First-principles data

When sodium niobate in Pm-3m is calculated with HSE06, the calculated minimum direct energy gap is 3.82 eV and the calculated E$_{g}$ (with SOC) is 2.93 eV. In experiments on it, the band gap is 3.29 eV (cubic perovskite). In experiments on NaNbO3 (Pbcm), the smallest direct gap is 4.45 eV (295 K, spectroscopic ellipsometry).
We ran r2SCAN on TiPd$_{4}$Au$_{3}$ in I4/mmm and found that its bulk modulus B$_{0}$ is 172 GPa.
We ran r2SCAN on K-phase YSiO$_{2}$N in C2/c and found that its Pugh's ratio B/G is 1.82, its longitudinal wave speed c$_{L}$ is 7.22 km s⁻¹, its v$_{t}$ is 4.07 km s⁻¹, its mean sound speed is 4.52 km s⁻¹, its Θ$_{D}$ is 573 K and its κ$_{min}$ is 1.5 W/(m K).
We ran r2SCAN+U+rVV10 on Tl$_{2}$Mn$_{3}$Br$_{8}$ in C2/m and found that its V/N is 32 Å3/atom.